## Ti3InN (R-3m)
PBEsol results
mean atomic volume: 14 A^3/atom

## AgCu2 (I4/mmm)
MACE-MPA-0 (machine-learned potential) results
mean atomic volume: 14 A^3/atom

## MgPb4Se5 (C2/m)
MACE-MPA-0 (machine-learned potential) results
mean atomic volume: 28 A^3/atom

## SrCO3 (P2_1/m)
HSE06 results
mean atomic volume: 14 A^3/atom
lab value: SrCO3 (Pnma): volume = 12.84 Å³/atom (diffraction)

## Zr2BiO2 (I4/mmm)
MACE-MPA-0 (machine-learned potential) results
mean atomic volume: 16 A^3/atom

## LiCu3ZrTe4 (P-43m)
PBEsol results
mean atomic volume: 25 A^3/atom

## Sr2Cu3S4O (Imm2)
MACE-MPA-0 (machine-learned potential) results
mean atomic volume: 19 A^3/atom

## Mg2PtSn (P63/mmc)
PET-OMat-S (machine-learned potential) results
mean atomic volume: 20 A^3/atom

## SrMgPd4Sn2 (R-3m)
r2SCAN results
mean atomic volume: 20 A^3/atom

## RbLi2AsCl6 (R-3)
PBEsol results
mean atomic volume: 27 A^3/atom

## IrZn8 (I4/mmm)
PBEsol results
mean atomic volume: 14 A^3/atom

## Ni5AuInCo (Immm)
PET-OMat-S (machine-learned potential) results
mean atomic volume: 13 A^3/atom

## Ti3Ta2Ru4Co (P4mm)
PET-OMat-S (machine-learned potential) results
mean atomic volume: 15 A^3/atom

## ordered SrS0.25Se0.75 (Cmmm)
MACE-MPA-0+D3(BJ) (machine-learned potential) results
mean atomic volume: 29 A^3/atom

## HfZr3Nb (P-1)
r2SCAN results
mean atomic volume: 22 A^3/atom

## HfO2 (C2/m)
PBEsol results
mean atomic volume: 14 A^3/atom
lab value: HfO2 (P21/c): volume = 11.53 Å³/atom (diffraction)